{"formula": "CsRbCl2", "sg": "P4/mmm", "xc": "r²SCAN+rVV10", "calculated lowest direct bandgap [eV]": 6.01}
{"formula": "MgTiSCl3", "sg": "Pc", "case": "bands: r2scan", "xc": "constrained RPA (on r²SCAN's bands without spin)", "U_cRPA (frontier d bands) [eV]": 3.1, "on-site exchange interaction J of the frontier d bands in the constrained random-phase approximation [eV]": 0.34, "correlation strength U/W of the frontier d bands from constrained RPA": 2.54, "energy cost of moving an electron between two ions divided by the hopping broadening of its orbitals": 1.43}
{"formula": "YAuTe2", "sg": "Pmn21", "xc": "r²SCAN+rVV10", "density [g/cm³]": 7.64, "energy above the convex hull of competing phases [meV/atom]": 22, "E_coh [eV atom⁻¹]": 4.34}
{"formula": "K3AuO (potassium auride oxide)", "sg": "Pm-3m", "xc": "r²SCAN", "mean atomic volume [Å^3/atom]": 28, "experiment": "volume 28.78 Å³/atom (diffraction)"}
{"formula": "ordered Ga2Se0.5S2.5", "sg": "P1", "xc": "HSE", "calculated lowest direct bandgap [eV]": 2.69}
{"formula": "Cr2TaO6", "sg": "P21", "xc": "r²SCAN+U", "mean atomic volume [Å^3/atom]": 10}
{"formula": "KNi3Te3", "sg": "Immm", "xc": "r²SCAN+rVV10", "ΔE_f [eV atom⁻¹]": -0.4}
{"formula": "Pb2ReTcO6", "sg": "Fm-3m", "xc": "r²SCAN", "net magnetization [μB per atom]": 0.0}
{"formula": "KCaP", "sg": "P-6m2", "xc": "HSEsol", "net magnetization [μB per atom]": 0.0}
{"formula": "Sr2MnMoO6", "sg": "I4/mmm", "xc": "r²SCAN", "net magnetization [μB per atom]": 0.3}
{"formula": "ZnBe2MoN4", "sg": "Pmn21", "xc": "r²SCAN", "net magnetization [μB per atom]": 0.0}
{"formula": "Sr2Sb2O3Se2", "sg": "C2", "xc": "r²SCAN", "net magnetization [μB per atom]": 0.0}
{"formula": "Tl2Pt3S4", "sg": "R-3m", "xc": "r²SCAN+rVV10", "mean atomic volume [Å^3/atom]": 24}
{"formula": "RbMnO2", "sg": "C2/m", "xc": "r²SCAN+U+rVV10", "net magnetization [μB per atom]": 0.0}
{"formula": "FeB3O6", "sg": "P63/mmc", "xc": "r²SCAN+U", "largest local moment [Bohr magnetons]": 4.07, "spontaneous magnetization [T]": 0.00, "energy advantage of parallel spin alignment over the best alternative arrangement [meV per magnetic atom]": -9}
{"formula": "Ba2Si2O5Cl2", "sg": "R32", "xc": "HSE", "calculated band-gap energy [eV]": 6.4}
{"formula": "MgMnCl4", "sg": "P2/c", "xc": "r²SCAN+U+rVV10", "largest local moment [Bohr magnetons]": 4.49, "spontaneous magnetization [T]": 0.00, "energy advantage of parallel spin alignment over the best alternative arrangement [meV per magnetic atom]": -1}
{"formula": "Pr3Tm3AuBi2", "sg": "P-62m", "xc": "r²SCAN", "density [g/cm³]": 9.51, "density of states at the Fermi level [per eV per atom]": 0.762}
{"formula": "rhombohedral BiAlO3", "sg": "R3c", "xc": "HSE", "calculated band-gap energy [eV]": 4.0}
{"formula": "BaEu2PdO5", "sg": "P4/mbm", "xc": "the free ion's multiplets", "μ_eff (free f ion, 300 K) [Bohr magnetons]": 3.1}
{"formula": "K4MnPd3F12", "sg": "P-1", "case": "transition: Curie", "xc": "r²SCAN linear response, Monte Carlo", "T_C from linear-response J_ij [K]": 563}
{"formula": "ZrNbB4", "sg": "Immm", "xc": "r²SCAN", "mean atomic volume [Å^3/atom]": 10}
{"formula": "PbBi2O4Cl", "sg": "P4/mmm", "xc": "HSE06+D3", "ΔE_f [eV atom⁻¹]": -1.1}
{"formula": "CsSbO2", "sg": "C2/c", "xc": "HSE", "calculated lowest direct bandgap [eV]": 3.44}